compound; symmetry; system; lab value; method; remark; result
Na2O; Pn-3m; -; Na2O (α, cubic): formation enthalpy -418 kJ/mol (298 K); LDA; -; E_form -1.22 eV/atom
hexagonal YAuGe; P6₃mc, hexagonal; -; volume 20.52 Å³/atom (diffraction); PBE; -; volume 21.2 Å^3/atom
molybdenum ditelluride (MoTe₂); -; nanosheet, 2L, θ = 180°, Te atop Te; -; rev-vdW-DF2; -; bilayer binding energy 0.209 J/m2
PbBrCl; Cmmm; 1 + 1 superlattice; -; PBEsol; -; effective mass of electrons 0.31 mₑ
tetragonal Mg₂Co₂N; P4/mmm, tetragonal; -; -; MACE-MPA-0 (machine-learned potential); not the ground state; E_form 0.01 eV/atom
Al2AsP; P-4m2; 1 + 1 superlattice; -; MACE-MPA-0 (machine-learned potential); -; volume 21.9 Å^3/atom
orthorhombic ZrSnSe₄; Cmmm, orthorhombic; -; -; PBEsol; -; electronic DOS in a window of about ±0.4 eV centered on the Fermi energy 0.257 states/eV per atom
Cd2Sn2SSe2Te; Pmm2; 4 + 4 superlattice; -; r²SCAN; -; volume 25.7 Å^3/atom
HfSTe; -; nanosheet; -; SCAN; -; vacuum work function 4.64 eV
Hf2MoWN4; P-6m2; 1 + 1 superlattice; -; PBEsol; -; electronic DOS in a window of about ±0.4 eV centered on the Fermi energy 0.436 states/eV per atom
cubic perovskite barium zirconate; -; -; band gap 5.3 eV (cubic perovskite); HSE06@PBE; -; calculated electronic band gap 4.99 eV
trigonal MoWN₂; P-3m1, trigonal; (1+1) SL; -; PET-OMat-S (machine-learned potential); -; E_form -0.38 eV/atom
orthorhombic TaInSeS; Pmc2₁, orthorhombic; (2+2) SL; -; AM05; -; electronic DOS in a window of about ±0.4 eV centered on the Fermi energy 0.374 states/eV per atom
SrAl4; I4/mmm; -; -; PBEsol; -; E_form -0.22 eV/atom
orthorhombic ScVAl₂Sb₂; F222, orthorhombic; -; -; PBE; -; calculated electronic band gap 0.00 eV
GaTe; -; sheet; -; HSE06@PBE; -; IP 5.67 eV
orthorhombic NbVO₄; Pmn2₁, orthorhombic; (2+2) SL; -; PBEsol; -; volume 10.8 Å^3/atom
cadmium bromide (CdBr₂); -; nanosheet; -; HSEsol; -; calculated electronic band gap 4.47 eV
trigonal Al₃SbAs₂; P3m1, trigonal; -; -; PBE; -; "mass density 3.797 g/cm³; average nearest-neighbor distance 2.515 Å; unit-cell edge length a 4.171 Å; unit-cell parameter c 10.23 Å; avg. distance from Al to its 4 NNs 2.557 Å"
hexagonal MgVP₂; P6₃/mmc, hexagonal; -; -; PBE; -; E_form -0.52 eV/atom
orthorhombic Ag₅CuIn₂; Pmm2, orthorhombic; -; -; PBE; -; electronic DOS in a window of about ±0.4 eV centered on the Fermi energy 0.323 states/eV per atom
orthorhombic TaNbAsP; Pmm2, orthorhombic; (4+4) SL; -; PBEsol; -; E_form -0.86 eV/atom
TiSnSi2Ge4; P-42m; 1 + 1 superlattice; -; PBE; -; E_form 0.19 eV/atom
cubic MgInNb₆; Pm-3, cubic; (1+1) SL; -; LAK; doubtful: it includes the strain energy of another functional's geometry; E_form 0.13 eV/atom